Crystal & Space group & Case & expt. & Theory & Remark & Result \\
\hline
Cu$_{2}$KSe$_{2}$ & I4/mmm, tetragonal & - & - & PET-OMat-S (machine-learned potential) & - & lowest optical phonon frequency at Γ (imaginary shown as negative) 58.28 cm⁻¹ \\
Mg3Zn5O8 & Pm & Pm order with 46% unlike pairs & - & DFT-PBEsol & - & V/N 12 Å^3/atom \\
Mo$_{3}$N$_{4}$Zr & P-3m1, trigonal & under 12 GPa & - & PET-OMat-S (machine-learned potential) & - & V/N 10 Å^3/atom \\
Ag$_{3}$Ni & Pm-3m, cubic & in the PtAg$_{3}$ lattice & - & DFT-PBE & - & Hill-averaged Poisson ratio 0.364; longitudinal acoustic velocity (polycrystalline average) 3.391 km s⁻¹; transverse sound velocity v$_{t}$ of the polycrystalline aggregate 1.568 km s⁻¹; elastic Debye temperature θ$_{D}$ 203.6 K \\
GeNiPtSi & Pmn2$_{1}$, orthorhombic & biaxially strained by +2.4% in the (001) plane & - & PET-OMat-S (machine-learned potential) & - & strain-induced change in total energy 9.828 meV per atom; mean in-plane normal stress in the tension-positive convention 4.259 GPa \\
Mo4Cr2CN & P-3m1 & on the lattice of Ti4Cr2CN & - & TPSS & doubtful & density of states within about 0.2 eV of the Fermi energy 0.905 states/eV per atom \\
MnO$_{2}$S$_{2}$V & Pm, monoclinic & - & - & DFT-PBEsol & - & a-axis length 5.074 Å; unit cell dimension b 2.964 Å; cell length c 5.110 Å; density 4.365 g/cm^3; ⟨d$_{NN}$⟩ 1.986 Å; angle between the a and c axes of the conventional cell 90.91 degrees \\
Ge$_{2}$O$_{8}$SiSn & Immm, orthorhombic & - & - & DFT-PBE & - & a-axis length 5.884 Å; unit cell dimension b 6.339 Å; cell length c 6.472 Å; density 5.779 g/cm^3; ⟨d$_{NN}$⟩ 1.867 Å \\
CrGe$_{2}$MoTe$_{6}$ & - & sheet & - & DFT-PBE & - & ionization energy 5.0 eV \\
Bi$_{2}$GeSb$_{2}$Te$_{7}$ & P-3m1, trigonal & - & - & HSE06@PBE & doubtful: the step to a band edge, which was taken from another method's bands, may not hold here & calculated lowest direct bandgap 0.483 eV \\
CoNiPt$_{2}$Si$_{4}$ & Pm, monoclinic & - & - & revTPSS & doubtful: it includes the strain energy of another functional's geometry & enthalpy of formation -0.7 eV atom⁻¹ \\
AsLuSb & C2, monoclinic & - & - & PET-OMat-S (machine-learned potential) & - & enthalpy of formation -0.7 eV atom⁻¹ \\
Ca$_{3}$Cl$_{2}$Cu$_{2}$O$_{4}$ & I4/mmm, tetragonal & - & band gap = 1.4 eV (single crystal, 77 K, scanning tunnelling spectroscopy) & DFT-r2SCAN & - & calculated bandgap 0.0 eV \\
MoN$_{2}$Ti & R3m, rhombohedral & - & - & DFT-PBE & doubtful: it includes the strain energy of another functional's geometry & enthalpy of formation -0.7 eV atom⁻¹ \\
PtSe$_{4}$Sn & P2/c, monoclinic & - & - & rev-vdW-DF2 & - & V/N 24 Å^3/atom \\
Ge5C3 & Pmm2 & - & - & DFT-PBEsol & - & enthalpy of formation 0.5 eV atom⁻¹ \\
Ca$_{2}$O$_{6}$TiZr & P4/mmm, tetragonal & - & - & DFT-r2SCAN & - & V/N 13 Å^3/atom \\
cubic strontium stannate & - & - & SrSnO3 (Pnma): band gap = 4.0 eV (approximate value) & PBE0 & - & calculated bandgap 3.9 eV \\
CaTiO$_{3}$ (calcium titanium oxide) & P4mm, tetragonal & - & CaTiO3 (Pnma): volume = 11.17 Å³/atom (298 K, diffraction) & DFT-PBE & doubtful: it relaxed to a cell whose proportions differ from the given one's by over 8% & V/N 13 Å^3/atom \\
MoS$_{6}$Sn$_{2}$ & C2/m, monoclinic & biaxially strained by -2.4% in the (001) plane & - & DFT-HSE06 & - & largest local magnetic moment (spin contribution) 1.702 Bohr magnetons \\
CdCl$_{2}$ (cadmium(II) chloride) & R-3m, rhombohedral & biaxially strained by +1.5% in the (0001) plane & unstrained CdCl2 (R-3m): refractive index = 1.714 (at 589 nm, least principal value) & PBE+D3(BJ) & - & lowest optical phonon frequency at Γ (imaginary shown as negative) 125.8 cm⁻¹; ⟨ε$_{∞}$⟩ 3.465; n$_{avg}$ (long-wavelength limit, mean over directions) 1.861; n$_{e}$ − n$_{o}$ -0.175 \\
Ag$_{8}$As$_{3}$Sb & Amm2, orthorhombic & - & - & MACE-MPA-0 (machine-learned potential) & - & V/N 20 Å^3/atom \\
CLi$_{4}$O$_{6}$Zr & C2, monoclinic & - & - & DFT-r2SCAN & doubtful & reciprocal of the direction-averaged inverse hole effective mass 2.157 m_0 \\
Cd$_{6}$Se$_{7}$Sn$_{2}$Te & Pm, monoclinic & - & - & DFT-PBEsol & - & Cd-site bond length averaged over the 6 nearest neighbours 2.863 Å \\